Simulation summary

CeCs3Br6 (space group Fm-3m), 1.5 GPa; DFT (PBEsol); cell volume per atom: 43.5 Å³/atom
Ca3Mn2O7 (space group Cmcm); MACE-MPA-0 (machine-learned potential); cell volume per atom: 11.7 Å³/atom [expt.: volume 11.21 Å³/atom (diffraction)]
InAlN2 (space group Pmc21), +0.8% biaxial strain in the (001) plane; PET-OMat-S (machine-learned potential); cell volume per atom: 13.2 Å³/atom
Pb2Ni3S2 (space group R-3m), biaxial ε_∥ = +3%, (0001) plane; DFT (PBE); cell volume per atom: 19.0 Å³/atom [expt.: unstrained Pb2Ni3S2 (R-3m): volume 17.51 Å³/atom (diffraction)]
TiHfSr2O6 (space group C2/m); DFT-LDA; cell volume per atom: 12.3 Å³/atom
Ti2W3Si4 (space group C2/m); DFT (PBEsol); cell volume per atom: 14.3 Å³/atom
NiPtCoFe (space group Pmmm); EAM (force field); cell volume per atom: 11.7 Å³/atom
ZnMgO2 (space group P-4m2); SevenNet-l3i5+D3(BJ) (machine-learned potential); cell volume per atom: 12.0 Å³/atom
Cu3MgO4 (space group Amm2); PET-OMat-S (machine-learned potential); cell volume per atom: 12.4 Å³/atom
AlInO3 (space group R3c), biaxial ε_∥ = -1%, (0001) plane; PET-OMat-S (machine-learned potential); cell volume per atom: 10.4 Å³/atom
MgLa2O4 (space group I4/mmm), +2.4% uniaxial strain along [110]; SevenNet-0 (machine-learned potential); cell volume per atom: 14.0 Å³/atom
palladium monosilicide (space group P2_13); PET-MAD-S 1.6 (machine-learned potential); cell volume per atom: 14.2 Å³/atom [expt.: PdSi (Pnma): volume 14.51 Å³/atom (diffraction)]
Ti3ZrN4 (space group Pm-3m), -1% [001] uniaxial strain; MACE-MPA-0 (machine-learned potential); cell volume per atom: 10.3 Å³/atom
high quartz (silicon dioxide), biaxial ε_∥ = -3%, (0001) plane; PET-OMat-S (machine-learned potential); cell volume per atom: 13.6 Å³/atom [expt.: unstrained SiO2 (P6222): volume 13.23 Å³/atom (diffraction)]
AlCu3Pd3Fe (space group P-4m2), biaxial ε_∥ = +1.6%, (001) plane; DFT (PBEsol); cell volume per atom: 13.1 Å³/atom
pyrargyrite (Ag3SbS3) (space group R3c), at 1.5 GPa; DFT (PBE); cell volume per atom: 22.4 Å³/atom [expt.: Ag3SbS3 (R3c) at ambient pressure: volume 21.91 Å³/atom (diffraction)]